DFT results

We ran SOGGA11 on Co1 Ge1 Pd5 Si2 (No. 38) and found that its heat of formation is -0.55 eV atom⁻¹. When the Nb-Mo compound NbMo2 (No. 63) is calculated with PET-OMAD-S (machine-learned potential), the heat of formation is -0.10 eV atom⁻¹. We ran SCAN on AuNi3 (Pm-3m) and found that its heat of formation is 0.06 eV atom⁻¹. We ran r²SCAN on Ra3SrO4 (radium strontium oxide) (No. 65) and found that its heat of formation is -2.59 eV atom⁻¹. When CsKMgSe2 (cesium potassium magnesium selenide) (No. 119) is calculated with optB88-vdW, the heat of formation is -1.10 eV atom⁻¹. When Ga1 Sb1 Te3 (No. 11) is calculated with r2SCAN+rVV10, the heat of formation is -0.17 eV atom⁻¹. We ran r²SCAN on RbCu3Se2 (rubidium copper selenide) (No. 164) and found that its heat of formation is -0.52 eV atom⁻¹. When Ba2 Bi1 O5 Sb1 (No. 4) is calculated with MACE-MPA-0+D3(BJ) (machine-learned potential), the heat of formation is -2.21 eV atom⁻¹. We ran PET-OMat-S (machine-learned potential) on CuAgIn2S4 (copper silver indium sulfide) (No. 82) and found that its heat of formation is -0.47 eV atom⁻¹. We ran MACE-MPA-0 (machine-learned potential) on Al2 As2 B1 P1 (No. 156) and found that its heat of formation is -0.10 eV atom⁻¹. When Fr2Ga2Bi2O (francium gallium bismuth oxide) (No. 12) is calculated with r²SCAN, the heat of formation is -0.74 eV atom⁻¹. When Sc3RuGa3Ge2 (scandium ruthenium gallium germanide) (No. 189) is calculated with GGA-PBEsol, the heat of formation is -0.75 eV atom⁻¹. We ran HSE06 on NaMg2InS4 (sodium magnesium indium sulfide) (No. 121) and found that its heat of formation is -1.27 eV atom⁻¹. We ran vdW-DF-cx on Ta2ZrVN4 (P4mm) (remark: not the ground state; doubtful: it includes the strain energy of another functional's geometry) and found that its heat of formation is -1.31 eV atom⁻¹. We ran OFR2 on Ca3W2N6 (calcium tungsten nitride) (No. 139) (remark: doubtful: it includes the strain energy of another functional's geometry) and found that its heat of formation is -1.11 eV atom⁻¹. When the Ta-Ru compound Ta2Ru (No. 140) is calculated with LDA, the heat of formation is -0.07 eV atom⁻¹. We ran AM05 on B2 P1 Sb1 (No. 160) and found that its heat of formation is 0.11 eV atom⁻¹. We ran HSE06 on the W-Ni compound WNi3 (No. 223) and found that its heat of formation is 0.05 eV atom⁻¹. We ran SCAN+rVV10 on ordered SiS0.5Te1.5 (No. 8) and found that its heat of formation is -0.18 eV atom⁻¹. We ran GGA-PBEsol on Cu2 S3 Se1 Si1 Zn1 (No. 8) and found that its heat of formation is -0.54 eV atom⁻¹. We ran PET-OMat-S+D3(BJ) (machine-learned potential) on bismuth(III) sulfide (Bi2S3) (No. 15) and found that its heat of formation is -0.44 eV atom⁻¹. When Bi2S3 (Pnma) is measured, the formation enthalpy is -143.1 kJ/mol, or -0.2966 eV/atom (298 K, tabulated standard enthalpy of formation). When Pb4SnS3Se2 (I4mm) is calculated with LAK (remark: doubtful: it includes the strain energy of another functional's geometry), the heat of formation is -0.64 eV atom⁻¹. We ran r²SCAN on KAlTe2 (potassium aluminum telluride) (No. 140) and found that its heat of formation is -0.96 eV atom⁻¹. We ran GGA-PBEsol on CaCuAs (P63/mmc) and found that its heat of formation is -0.83 eV atom⁻¹. We ran GGA-PBEsol on LaRuGe3 (lanthanum ruthenium germanide) (No. 107) and found that its heat of formation is -0.67 eV atom⁻¹. We ran r2SCAN-L on the Nb-V-Al compound NbVAl6 (No. 123) and found that its heat of formation is -0.40 eV atom⁻¹. When CdGa2Se2 (cadmium gallium selenide) (No. 166) is calculated with r²SCAN, the heat of formation is -0.42 eV atom⁻¹. We ran optB88-vdW on La4 S2 Se1 Si1 (No. 10) (remark: doubtful: it includes the strain energy of another functional's geometry) and found that its heat of formation is -1.90 eV atom⁻¹. We ran LDA on RaSrPd2O6 (radium strontium palladium oxide) (No. 156) (remark: doubtful: it includes the strain energy of another functional's geometry) and found that its heat of formation is -1.78 eV atom⁻¹. We ran PET-MAD-S 1.6 (machine-learned potential) on ordered BaAs0.25P2.75 (No. 1) and found that its heat of formation is -0.81 eV atom⁻¹. When ordered WSi0.5Ge0.5 (No. 65) is calculated with HSE06 (remark: doubtful: it includes the strain energy of another functional's geometry), the heat of formation is 0.41 eV atom⁻¹. When La2CuZnSi2 (lanthanum copper zinc silicide) (No. 187) is calculated with OFR2 (remark: doubtful: it includes the strain energy of another functional's geometry), the heat of formation is -0.68 eV atom⁻¹.